DFT results

Calculations on a Bi atom occupying a Se lattice site (Bi_Se) (site 3 of 3) in ordered SnS₁.₂₅Se₀.₇₅ (space group Pm) (substitution level 1/6) with PBE+D3(BJ) (remark: doubtful) yield an energy of substitution of 1.23 eV. With DFT-LDA, we obtain for PtS₄Sn (space group P2/m) a conduction-band effective mass of 0.44 m₀. Calculations on a freestanding sheet of CGe₁₀P₁₂Si with SevenNet-l3i5 (machine-learned potential) (remark: doubtful: the reference from which the result counts may be unsound) yield a mixing enthalpy ΔH_mix with respect to Ge₅SiP₆ and Ge₅CP₆ in the same 2D structure of -5.848 meV per atom. Calculations on the (110) face of vacancy-ordered double perovskite Br₆Cs₂Pt (film thickness 3.8 Å) with BLYP yield an E_vac − E_VBM of 6.01 eV. Calculations on a neutral Zr monovacancy (V_Zr) in ordered Zr₀.₅Ti₀.₅O₂ (space group P2/c) (36-atom host supercell) with r2SCAN meta-GGA yield a net spin magnetic moment per cell of 2 μ_B and a largest local magnetic moment (spin contribution) of 0.583 μ_B. Calculations on Ho₃N₄Y (space group Pm-3m) with GGA-PBEsol yield a magnetization M of 1.51 μB/atom. Calculations on a Ge atom occupying a Si lattice site (Ge_Si) in fluorite-type CoSi₂ (substitution level 1/16) with GGA-PBE yield a lattice constant a of 5.389 Å, a mean dopant-site bond length (CN = 4) of 2.363 Å and a relative change in volume per atom of 0.967 %. Calculations on a freestanding sheet of BiGeSbTe₄ (space group R3m) (1L) with DFT-LDA (remark: doubtful) yield a conduction band minimum below the vacuum level of 4.36 eV. Calculations on α-cristobalite GeO₂ (space group P4₁2₁2) with GGA-PBEsol (remark: doubtful) yield a cell volume per atom of 14.9 Å^3/atom. As measured, GeO2 (P42/mnm) has a volume of 9.26 Å³/atom (diffraction). Calculations on a freestanding sheet of GeIn₂Te₄ (space group R-3m) (1L) with rev-vdW-DF2 yield a DOS within ~0.2 eV of EF of 0.232 states/eV per atom. With r2SCAN meta-GGA, we obtain for a neutral As antisite on the P site (As_P) in ordered AlAs₀.₂₅P₀.₇₅ (space group P-43m) (32-atom host supercell) a calculated energy gap between occupied and unoccupied states of 1.596 eV. Calculations on AsCdPSn (space group R3m) with PET-OMAD-S (machine-learned potential) yield an elastic stiffness coefficient c44 of 18.54 GPa. Calculations on a freestanding sheet of BiBr₃ (space group C2/m) (2-layer) with HSE06@PBE yield an E_vac − E_VBM of 7.63 eV. Calculations on an Au atom occupying a Hg lattice site (Au_Hg) (next to 3 S and 1 Te) in ordered HgS₀.₅Te₀.₅ (space group R3m) (substitution level 1/14) with GGA-PBEsol yield a DOS within ~0.4 eV of EF of 0.158 states/eV per atom. With GGA-PBE, we obtain for a neutral Se monovacancy (V_Se) in AuGaGeSe₄ (space group I-4) (35-atom supercell, referenced to the pure elements) an energy of formation of 1.23 eV. With GGA-PBE, we obtain for the (11-20) face of wurtzite AsIn (space group P6₃mc) (film thickness 6.5 Å) an E_vac − E_VBM of 5.21 eV. In the lab, AsIn (F-43m) shows an ionisation energy of 5.31 eV (photothreshold). Calculations on the (11-20) surface of alpha-GeTe (space group R3m) (12.7 Å film) with PET-MAD-S 1.6 (machine-learned potential) yield a γ_surf of 0.31 J/m^2. With r2SCAN meta-GGA, we obtain for a (001) slab of AuPd (~12 Å thick ({111} of the parent cubic lattice)) a WF of 5.26 eV. With GGA-PBEsol, we obtain for the (100) face of BGeLiO₄ (space group I-4) (film thickness 6.8 Å) an avg. NN distance rNN of 1.601 Å, a distance between the top and bottom atomic planes of the slab of 5.233 Å and a shortest interatomic distance of 1.352 Å. Calculations on Zn substituting for Si in VCoSi (space group F-43m) (1 in 8) with GGA-PBE yield an energy of substitution of 2.90 eV. Calculations on a (001) slab of GeNi (thickness ~9 Å, Si replacing the outermost Ge atoms) with GGA-PBEsol yield an avg. NN distance rNN of 2.289 Å, a height difference Δz between the highest and lowest atoms of 6.752 Å and a nearest-neighbor distance between a substituted site and the rest of the film of 2.212 Å. With HSE06 hybrid DFT, we obtain for the (10-10) face of HgS (space group P6₃mc) (film thickness 7.4 Å) a calculated band gap of 1.29 eV. When bulk HgS (phase not stated) is measured, the band gap is 2.0 eV (pigment vermilion). Calculations on a neutral Al-on-In antisite (site 1 of 2) in In2Ga3AlSb6 (space group P3m1) (36-atom cell, from the pure elements) with DFT-LDA yield an energy of formation of -0.22 eV. Calculations on CoNiFe14N4 (space group I4/mmm) with r2SCAN meta-GGA (remark: doubtful: it includes the strain energy of another functional's geometry) yield a ΔH_mix relative to CoFe₇N₂ (P4/mmm) and NiFe₇N₂ (P4/mmm) of -1.959 meV per atom.